{"compound": "Mg2Cl3Br(11-20)", "space_group": "P-6m2, #187", "system": "8.6 Å film", "method": "LDA", "E_vac − E_CBM [eV]": 4.0}
{"compound": "TiSnS4(1 1 0)", "space_group": "Imma, #74", "system": "10.0 Å film", "method": "r²SCAN", "E_vac − E_CBM [eV]": 5.3}
{"compound": "Ge2BiSbTe5(0 1 0)", "space_group": "Cm, #8", "system": "6.1 Å film", "method": "GGA-PBE", "E_vac − E_CBM [eV]": 3.8}
{"compound": "SiP", "space_group": "C2/m, #12", "system": "atomically thin sheet, 2 layers", "method": "HSE06@PBE", "E_vac − E_CBM [eV]": 3.7}
{"compound": "InGaSeTe", "system": "atomically thin sheet", "method": "GGA-PBE", "remark": "doubtful", "E_vac − E_CBM [eV]": 4.5}
{"compound": "3R-WS2", "space_group": "R3m", "system": "sheet, 1 layer", "method": "GGA-PBE", "E_vac − E_CBM [eV]": 3.8}
{"compound": "beta-InSe", "space_group": "P63/mmc, #194", "system": "atomically thin sheet, 1 layer", "observed": "InSe (layered, R3m): electron affinity 4.45 eV (few layers)", "method": "PBE+D3(BJ)", "E_vac − E_CBM [eV]": 4.4}
{"compound": "Cs2PdI6(1 0 0)", "space_group": "I4/mmm, #139", "system": "18.5 Å film", "method": "r²SCAN", "E_vac − E_CBM [eV]": 5.5}
{"compound": "Mg3ICl5", "space_group": "P31m, #157", "system": "atomically thin sheet, 2 layers", "method": "r2SCAN+D3(BJ)", "E_vac − E_CBM [eV]": 1.8}
{"compound": "AsSbSTe2", "space_group": "R3m", "system": "sheet, 1 layer", "method": "PBE0@PBE", "E_vac − E_CBM [eV]": 3.6}
{"compound": "MgZnO2(11-20)", "space_group": "P3m1, #156", "system": "9.9 Å film", "method": "GGA-PBE", "E_vac − E_CBM [eV]": 3.7}
{"compound": "Sn2S3Se", "space_group": "Pm, #6", "system": "atomically thin sheet, 1 layer", "method": "HSE06", "remark": "doubtful", "E_vac − E_CBM [eV]": 5.0}
{"compound": "K2PtC2(11-20)", "space_group": "P-3m1, #164", "system": "7.8 Å film", "method": "HSE06@PBE", "E_vac − E_CBM [eV]": 2.2}
{"compound": "InAl2Sb3(11-20)", "space_group": "P3m1, #156", "system": "8.8 Å film", "method": "PW91", "E_vac − E_CBM [eV]": 3.9}
{"compound": "As2Se3", "space_group": "P21/c", "system": "sheet, 1 layer", "method": "r2SCAN+rVV10", "E_vac − E_CBM [eV]": 3.8}
{"compound": "Ga2SeS", "space_group": "P63mc, #186", "system": "atomically thin sheet, 2 layers", "method": "r2SCAN+D3(BJ)", "remark": "doubtful", "E_vac − E_CBM [eV]": 3.6}